Simulation summary

According to PBEsol, Mn2FePtNi4Pd4 (space group P1) has a magnetic moment per atom of 1.2 Bohr magnetons per atom.
According to r2SCAN, Co₂FeHf₃ (space group P3̄m1) (applied [112̄0]–[11̄00] shear of +6.75%) has an electronic DOS in a window of about ±0.4 eV centered on the Fermi energy of 0.435 states/eV per atom, a spin polarisation of the electronic states near the Fermi level of 56.34 % and a largest local spin magnetic moment μ_spin of 1.295 μB.
According to SevenNet-l3i5 (machine-learned potential), CsRbMnF5 (space group Pmmm) has a volume per atom of 22 Å³ per atom.
According to r2SCAN, C14 TaCo2 (space group P63/mmc) (+1% biaxial strain in the (0001) plane, other dimensions held) has an average nearest-neighbour interatomic distance of 2.502 angstrom, a shortest Co–X distance (X in the first shell) of 2.369 angstrom and a largest Co–ligand distance in the first coordination shell of 2.388 angstrom.
At the OFR2 level, InNi₂Ti₂ (space group P4/mbm) shows a reflectivity at 589 nm of 56.96 %, a refractive index at 589 nm of 3.424, an extinction coefficient κ (λ = 589 nm) of 3.500, a refractive index at 193 nm of 1.351 and an extinction coefficient κ (λ = 193 nm) of 2.232.
According to PBEsol, TlKBr₂ (space group R3̄m) has a direction-averaged hole mass mh (harmonic mean) of 1.023 m_0, a G_Hill of 7.66 GPa, a VRH Young's modulus of 20.12 GPa, a C11 of 27.52 GPa and a C12 of 10.47 GPa.
According to MACE-MPA-0 (machine-learned potential), OsNb₂ (space group P3̄m1) (remark: without LO-TO splitting) has a highest Γ-point phonon frequency of 240 cm^-1.
At the PBEsol+U level, FeTl₂BiO₆ (space group R3) (remark: not the ground state) shows a magnetic moment per atom of 0.5 Bohr magnetons per atom.
According to LDA, Ga4N2AsSb (space group Pmm2) has a volume per atom of 18 Å³ per atom.
According to HSE06, Ru₂MnMg (space group R3̄m) has a magnetic moment per atom of 0.4 Bohr magnetons per atom.
At the SevenNet-0 (machine-learned potential) level, Ca3GeO5 (space group I4/mcm) shows a volume per atom of 13 Å³ per atom.
At the HSE06 level, CoUAs₂ (space group P4/nmm) (remark: doubtful: it includes the strain energy of another functional's geometry) shows a ΔEf of -0.8 eV/atom.
At the r2SCAN level, NaBSe₂ (space group I4̄2d) (remark: doubtful) shows an electron effective mass m* of 0.62 m_0.
At the HSE06 level, Ru₃Ir₃Ti₂ (space group P3̄m1) shows a bulk modulus K of 293 GPa.
At the HLE17 level, HfCs₂Br₅I (space group I4mm) ((110) plane strained biaxially by +2%) (remark: doubtful) shows an electron effective mass m* of 2.88 m_0.
At the SevenNet-0 (machine-learned potential) level, ScKTe₂ (space group P6₃/mmc) (remark: without LO-TO splitting) shows a highest Γ-point phonon frequency of 193 cm^-1.
At the r2SCAN level, RuAsSe (space group P2₁/c) (keeping the FeAsSe lattice) shows a direction-averaged hole mass mh (harmonic mean) of 0.742 m_0.
At the PBEsol+D3 level, Al₂CdO₄ (space group P4̄2m) (remark: doubtful: it includes the strain energy of another functional's geometry) shows a ΔEf of -2.4 eV/atom. Experimentally, Al2CdO4 (Fd-3m) has a formation enthalpy of -1917 kJ/mol (298 K, Kubaschewski's thermochemical tables).
At the rev-vdW-DF2 level, Ga₂Mg₂Te₂Se₃ (space group P3̄m1) shows a ΔEf of -0.7 eV/atom.
According to PBEsol, GaFe₅ (space group Cmmm) has a volume per atom of 11 Å³ per atom.
At the GW (G0W0 from r2SCAN) level, MnS₆F₂ (space group C2/m) (ferromagnetic (110) sheets with alternating magnetization) shows a calculated band gap of 3.1 eV.
According to HSE06, CrZr₅N₆ (space group C2/m) (remark: not the ground state) has an electronic DOS in a window of about ±0.4 eV centered on the Fermi energy of 0.218 states/eV per atom, a spin polarisation of the electronic states near the Fermi level of -5.70 % and a largest local spin magnetic moment μ_spin of 2.568 μB.
At the PBEsol level, InCoHf₂ (space group P4/mmm) (ferromagnetic (100) sheets with alternating magnetization) shows a magnetic moment per atom of 0.0 Bohr magnetons per atom.
According to rMS-RPBEl, CBr4 (space group Cmc21) has a calculated band gap of 3.6 eV.
According to WC, SnTi₃ (space group Pm3̄m) ((001) plane strained biaxially by +1.6%) (remark: doubtful: the average over energy may be far from the value at the Fermi level itself, and can even change the other way) has an electronic DOS in a window of about ±0.2 eV centered on the Fermi energy of 1.479 states/eV per atom.
At the r2SCAN level, In₇AsSb₆ (space group I4̄m2) shows a volume per atom of 34 Å³ per atom.
According to r2SCAN+D4, Ba2Bi2O5 (space group P21/c) (+1.5% uniaxial strain along [010]) has a direction-averaged hole mass mh (harmonic mean) of 1.489 m_0.
At the HSE03 level, Zn₄Lu (space group I4/mmm) shows a calculated band gap of 0.0 eV.
According to SevenNet-0 (machine-learned potential), TaNiCo₈Nb₂ (space group P3m1) has a ΔEf of -0.2 eV/atom.
At the PBEsol level, Au₃AsO₆ (space group Cmmm) shows a volume per atom of 13 Å³ per atom.
According to MS-PBEl, hexagonal Mn₃Ge (uniaxial ε_[0001] = +1.5%, ε⊥ = 0) has a magnetic moment per atom of 2.5 Bohr magnetons per atom. Experiment gives unstrained Mn3Ge (D0_22, I4/mmm) a saturation moment per atom of 0.23 μB (298 K, composition Mn3.4Ge).
According to TASK, Cd₄BeMgS₆ (space group Cm) (keeping the MgBeHg₄S₆ lattice) has a calculated lowest direct bandgap of 3.349 eV.